orthorhombic WHfSiGe in Pmmm by r2SCAN -> volume 16.3 Å³ per atom
monoclinic ZrV2IrSi4 (zirconium vanadium iridium silicide) in Pm by PET-OMat-S (machine-learned potential) -> volume 14.5 Å³ per atom
cubic HgCsCl3, [110] axis strained uniaxially by -0.75% by MACE-MPA-0 (machine-learned potential) -> volume 31.5 Å³ per atom [measured: unstrained HgCsCl3 (Pm-3m): volume 32.20 Å³/atom (diffraction)]
h-boron nitride, starting from the P63/mmc structure by rev-vdW-DF2 -> volume 8.9 Å³ per atom [measured: volume 9.04 Å³/atom (diffraction)]